Simulation summary

[DFT-r2SCAN] LaPt2P2 in P4/nmm: volume per atom = 18.0 Å^3/atom
[DFT-r2SCAN] Ag2In3Mg3Rh in No. 189: λ at the reflectance dip = 520 nm, reflectance at the dip = 60 %
[DFT-r2SCAN] CuMgP4Sn2 in No. 82: abs(CQ) for Cu = 3.73 MHz, maximum copper nuclear quadrupole resonance (NQR) frequency = 1.86 MHz, principal component of the electric field gradient at the phosphorus site = -7.71 ×10²¹ V/m², (Vxx − Vyy)/Vzz at the P site = 0.60
[DFT-r2SCAN] AsBiPd3 in No. 71: principal component of the electric field gradient at the bismuth site = 23.0 ×10²¹ V/m², (Vxx − Vyy)/Vzz at the Bi site = 0.21, abs(CQ) for Bi = 235 MHz, maximum bismuth nuclear quadrupole resonance (NQR) frequency = 39.0 MHz, principal component of the electric field gradient at the arsenic site = 0.99 ×10²¹ V/m², (Vxx − Vyy)/Vzz at the As site = 0.53
[DFT-r2SCAN] Ba(OH)Cl in Pnma: barium 5p occupation number per atom = 5.9, centre of gravity of the occupied Ba 5p states with respect to the top of the valence band = -10.21 eV, oxygen 2p occupation number per atom = 5.3, centre of gravity of the occupied O 2p states with respect to the top of the valence band = -1.37 eV, hydrogen 1s occupation number per atom = 0.3, centre of gravity of the occupied H 1s states with respect to the top of the valence band = -4.30 eV
[r²SCAN shifted to the HSE06 gap] CdF6LiSc in No. 163: RI at 589 nm (polarization ⊥ c) = 1.52, RI at 589 nm (along c) = 1.50
[r²SCAN+rVV10] Pu2RbS8Sb in No. 8, 121Sb Mössbauer effect: Sb IS vs. InSb = -4.19 mm/s, Sb quadrupole coupling constant = 9.40 mm/s, principal component of the electric field gradient at the antimony site = -21.4 ×10²¹ V/m², (Vxx − Vyy)/Vzz at the Sb site = 0.64
[DFT-r2SCAN] Sc3Mg3Pd2Pt in P-62m: K0 = 91 GPa
[DFT-r2SCAN] Cs2Mg(SO4)2·6H2O in P21/c: volume per atom = 11.7 Å^3/atom [lab value: volume 11.77 Å³/atom (293 K, diffraction)]
[r²SCAN shifted to the HSE06 gap] Na3PaS4 in No. 65: lowest photon energy with direct absorption coefficient α_dir ≥ 1 μm⁻¹ = 3.03 eV, computed absorption edge offset above Eg = 0.24 eV, lowest photon energy with direct absorption coefficient α_dir ≥ 10 μm⁻¹ = 3.16 eV, direct contribution to the absorption coefficient at 589 nm = 0.00 per μm, η_max of an ideal 0.5 μm thick solar cell (direct transitions only) = 4.4 %
[r²SCAN+rVV10] BaAu2P in I-4m2: interband imaginary permittivity ε″ at 3 eV = 17, interband imaginary permittivity ε″ at 5 eV = 6.3
[DFT-r2SCAN] Ti4Ru3Ir in Pmmm: plasma frequency ωp = 4.10 eV, root mean square (RMS) electron velocity on the Fermi surface = 5.19 ×10⁵ m/s, interconnect figure of merit ρλ = 15.6 ×10⁻¹⁶ Ω m², plasma frequency along the direction where it is lowest = 3.49 eV, largest intraband plasma frequency = 4.62 eV, resistivity scaling figure of merit ρλ for the best axis = 11.6 ×10⁻¹⁶ Ω m²
[DFT-r2SCAN] IrSn3Y3 in No. 12: yttrium 4d occupation number per atom = 2.1, barycentre of the filled part of the Y 4d band referenced to the Fermi energy = -2.07 eV, iridium 5d occupation number per atom = 8.2, barycentre of the filled part of the Ir 5d band referenced to the Fermi energy = -2.56 eV, tin 5s occupation number per atom = 1.3, barycentre of the filled part of the Sn 5s band referenced to the Fermi energy = -7.83 eV
[r²SCAN+rVV10] HI3O8 in P21/c: computed lowest direct energy gap with spin–orbit effects = 2.84 eV
[DFT-r2SCAN] CaY5 in No. 38: normalized volume derivative of the magnetic moment, (V/M)(dM/dV) = 0.32, bulk modulus −V(∂P/∂V) = 36.3 GPa
[DFT-r2SCAN] CaGa3Ru2 in No. 63: ruthenium 4d occupation number per atom = 7.6, barycentre of the filled part of the Ru 4d band referenced to the Fermi energy = -2.10 eV, gallium 4s occupation number per atom = 1.1, barycentre of the filled part of the Ga 4s band referenced to the Fermi energy = -6.82 eV, gallium 4p occupation number per atom = 2.2, barycentre of the filled part of the Ga 4p band referenced to the Fermi energy = -3.18 eV
[DFT-r2SCAN] In2YZn9 in No. 166: mean Bader effective charge QB of Y = 1.61 e, mean Bader effective charge QB of Zn = -0.20 e, mean Bader effective charge QB of In = 0.07 e
[DFT-HSE06] Ag2F8Pt in No. 12: computed band-gap energy = 1.96 eV
[r²SCAN+rVV10] C9H9ClN4O in No. 2: avg. Bader vol. (C) = 9.1 Å³, avg. Bader vol. (H) = 5.5 Å³, avg. Bader vol. (O) = 17.1 Å³, avg. Bader vol. (N) = 12.3 Å³, avg. Bader vol. (Cl) = 31.1 Å³
[DFT-r2SCAN] Ac2HfMgS6 in No. 14: ΔEf = -2.20 eV/atom
[r²SCAN+U] CaCoMg14O16 in No. 47: elastic tensor component C11 = 295 GPa, elastic tensor component C12 = 93.4 GPa, elastic tensor component C13 = 93.1 GPa, elastic tensor component C22 = 303 GPa, elastic tensor component C23 = 98.0 GPa, elastic tensor component C33 = 298 GPa
[DFT-r2SCAN] TaVW14 in No. 65: plasma frequency ωp = 6.54 eV, root mean square (RMS) electron velocity on the Fermi surface = 8.68 ×10⁵ m/s, interconnect figure of merit ρλ = 10.8 ×10⁻¹⁶ Ω m², plasma frequency along the direction where it is lowest = 6.42 eV, largest intraband plasma frequency = 6.62 eV, resistivity scaling figure of merit ρλ for the best axis = 10.5 ×10⁻¹⁶ Ω m²
[DFT-r2SCAN] Hf2Pd9Sb in P4/mmm, 121Sb Mössbauer spectrum: Sb IS vs. InSb = 0.70 mm/s, Sb quadrupole coupling constant = -2.53 mm/s, principal component of the electric field gradient at the antimony site = 5.76 ×10²¹ V/m², (Vxx − Vyy)/Vzz at the Sb site = 0.00
[DFT-r2SCAN] Cr3Mn5 in No. 65: ΔEf = 0.02 eV/atom
[DFT-HSE06] Sc5Te3 in P63/mcm: largest sphere-integrated Sc moment magnitude = 0.23 Bohr magnetons
[DFT-r2SCAN] AlRuSc in No. 74: orbital-resolved DOS at EF for Sc 3d (eV⁻¹ per Sc atom) = 0.47, orbital-resolved DOS at EF for Ru 4d (eV⁻¹ per Ru atom) = 0.59, orbital-resolved DOS at EF for Al 3p (eV⁻¹ per Al atom) = 0.26
[DFT-r2SCAN] NbO12P3Ta in No. 161: theoretical density = 3.79 g cm⁻³
[DFT-r2SCAN] Zr6Zn23C in Fm-3m: K0 = 117 GPa
[r²SCAN+U] K3Zn2MnF9 in P4/mmm: volume per atom = 13.8 Å^3/atom
[DFT-r2SCAN] CoNi2Zn in Pmmm: magnetic moment per atom = 0.70 μB/atom
[DFT-r2SCAN] MnPdRhS4 in No. 74: plasma frequency ωp = 2.54 eV, root mean square (RMS) electron velocity on the Fermi surface = 2.85 ×10⁵ m/s, interconnect figure of merit ρλ = 24.7 ×10⁻¹⁶ Ω m², plasma frequency along the direction where it is lowest = 2.28 eV, largest intraband plasma frequency = 2.90 eV, resistivity scaling figure of merit ρλ for the best axis = 19.6 ×10⁻¹⁶ Ω m²
[DFT-r2SCAN] Al9LaY2 in No. 166: electronic density of states at the Fermi level N(EF) = 0.44 per eV per atom